formula; space group; case; theory; remark; result; measured
ZrSeS; P-3m1, no. 164; -; PBE+D3(BJ); -; "elastic constant C44 13.56 GPa; Poisson's ratio (Hill average) 0.213"; -
InAlGaP3; P3m1, no. 156; -; PET-MAD-S 1.6 (machine-learned potential); -; elastic constant C44 35.19 GPa; -
ZnBa3P2O; P4/mmm, no. 123; -; SevenNet-l3i5 (machine-learned potential); -; "elastic constant C44 7.59 GPa; Poisson's ratio (Hill average) 0.340; longitudinal speed of sound in a polycrystal 3.653 km/s; transverse speed of sound in a polycrystal 1.801 km/s; elastic Debye temperature 191.1 K"; -
Mn3Fe; Pm-3m, no. 221; -; DFT (PBE); doubtful; "elastic constant C44 197.2 GPa; Poisson's ratio (Hill average) 0.281; longitudinal speed of sound in a polycrystal 7.438 km/s; transverse speed of sound in a polycrystal 4.107 km/s; elastic Debye temperature 620.5 K"; -
Al2NP; P3m1; -; DFT (PBEsol); doubtful; "elastic constant C44 49.20 GPa; Poisson's ratio (Hill average) 0.296; Vickers hardness (empirical estimate) 8.318 GPa; longitudinal speed of sound in a polycrystal 8.322 km/s; transverse speed of sound in a polycrystal 4.476 km/s; elastic Debye temperature 604.1 K"; -
HfZr2N3; P-3m1; -; PET-OMAD-S (machine-learned potential); -; "elastic constant C44 186.8 GPa; Poisson's ratio (Hill average) 0.262; longitudinal speed of sound in a polycrystal 6.774 km/s; transverse speed of sound in a polycrystal 3.845 km/s; elastic Debye temperature 561.5 K"; -
GaTi6BSb; P-6, no. 174; -; SevenNet-0 (machine-learned potential); -; "elastic constant C44 54.30 GPa; Poisson's ratio (Hill average) 0.358; longitudinal speed of sound in a polycrystal 5.847 km/s; transverse speed of sound in a polycrystal 2.747 km/s; elastic Debye temperature 364.7 K"; -
HfWN2; P3m1; -; PET-OMat-S (machine-learned potential); -; "elastic constant C44 24.43 GPa; Poisson's ratio (Hill average) 0.421; longitudinal speed of sound in a polycrystal 4.592 km/s; transverse speed of sound in a polycrystal 1.700 km/s; elastic Debye temperature 241.5 K"; -
Cd6SSe4Te; P3m1; -; DFT (PBE); doubtful; "elastic constant C44 11.86 GPa; Poisson's ratio (Hill average) 0.368; longitudinal speed of sound in a polycrystal 3.374 km/s; transverse speed of sound in a polycrystal 1.544 km/s; elastic Debye temperature 166.5 K"; -
Co8NbW2Ti; P3m1, no. 156; -; SevenNet-l3i5 (machine-learned potential); -; elastic constant C44 54.85 GPa; -
Au; Fm-3m; -; revPBE; -; "elastic constant C44 23.61 GPa; Poisson's ratio (Hill average) 0.437; longitudinal speed of sound in a polycrystal 2.889 km/s; transverse speed of sound in a polycrystal 0.969 km/s; elastic Debye temperature 124.5 K"; C44 = 42 GPa (cubic, single crystal, 296.5 K), Poisson's ratio = 0.42, longitudinal speed of sound = 3240 m/s (293 K, hard drawn), transverse speed of sound = 1200 m/s (293 K, hard drawn), Debye temperature = 165 K (fcc, 0 K, calorimetric)
MoZrN2; P-3m1, no. 164; -; SevenNet-0 (machine-learned potential); -; elastic constant C44 88.13 GPa; -
ZnCd2S3; P3m1, no. 156; -; MACE-MPA-0 (machine-learned potential); -; "elastic constant C44 14.63 GPa; Poisson's ratio (Hill average) 0.350; longitudinal speed of sound in a polycrystal 4.209 km/s; transverse speed of sound in a polycrystal 2.022 km/s; elastic Debye temperature 234.0 K"; -
TaBiPb2O6; R-3, no. 148; -; MACE-MPA-0 (machine-learned potential); -; "elastic constant C44 41.52 GPa; Poisson's ratio (Hill average) 0.345; longitudinal speed of sound in a polycrystal 3.919 km/s; transverse speed of sound in a polycrystal 1.909 km/s; elastic Debye temperature 255.4 K"; -
Cd2PI; R3m, no. 160; -; PBE+D3(BJ); -; elastic constant C44 1.12 GPa; -
rock-salt TiC; Fm-3m; -; DFT (PBE); -; "elastic constant C44 169.9 GPa; Poisson's ratio (Hill average) 0.210; longitudinal speed of sound in a polycrystal 10.02 km/s; transverse speed of sound in a polycrystal 6.072 km/s; elastic Debye temperature 921.9 K"; C44 = 175 GPa (NaCl structure), Poisson's ratio = 0.1908, longitudinal speed of sound = 10.12 km/s (ceramic, ultrasonic pulse-echo), transverse speed of sound = 6.1 km/s (ceramic, 96% dense, pulse-echo ultrasonic), Debye temperature = 845 K (calorimetric, per gram-atom basis, average or preferred value, low-temperature heat capacity)
CSi2; P3m1, no. 156; -; PET-OMat-S (machine-learned potential); -; elastic constant C44 74.21 GPa; -
WZrHfN3; P3m1, no. 156; -; SevenNet-l3i5 (machine-learned potential); -; "elastic constant C44 90.87 GPa; Poisson's ratio (Hill average) 0.391; longitudinal speed of sound in a polycrystal 5.753 km/s; transverse speed of sound in a polycrystal 2.438 km/s; elastic Debye temperature 363.9 K"; -
CoMnPI; P3m1, no. 156; -; PET-OMat-S (machine-learned potential); -; "elastic constant C44 6.15 GPa; Poisson's ratio (Hill average) 0.328; longitudinal speed of sound in a polycrystal 3.007 km/s; transverse speed of sound in a polycrystal 1.522 km/s; elastic Debye temperature 193.8 K"; -
Mo3Ta3C2N; P3, no. 143; -; SevenNet-l3i5 (machine-learned potential); -; "elastic constant C44 97.48 GPa; Poisson's ratio (Hill average) 0.351; longitudinal speed of sound in a polycrystal 5.427 km/s; transverse speed of sound in a polycrystal 2.600 km/s; elastic Debye temperature 368.5 K"; -
TaCo3; Pm-3m; on the lattice of FeCo3; DFT (PBEsol); -; "elastic constant C44 251.3 GPa; largest spin moment on one atom 0.000 μB; Poisson's ratio (Hill average) 0.287; longitudinal speed of sound in a polycrystal 6.839 km/s; transverse speed of sound in a polycrystal 3.740 km/s; elastic Debye temperature 565.1 K"; -
Al2Ga2N3Sb; P3m1, no. 156; -; PET-OMat-S (machine-learned potential); -; elastic constant C44 17.83 GPa; -
Al5CuMoW; P4/mmm, no. 123; -; EAM (force field); -; elastic constant C44 44.85 GPa; -
Zn2CaO3; P3m1, no. 156; -; SevenNet-0 (machine-learned potential); -; "elastic constant C44 13.13 GPa; Poisson's ratio (Hill average) 0.401; longitudinal speed of sound in a polycrystal 5.539 km/s; transverse speed of sound in a polycrystal 2.249 km/s; elastic Debye temperature 313.4 K"; -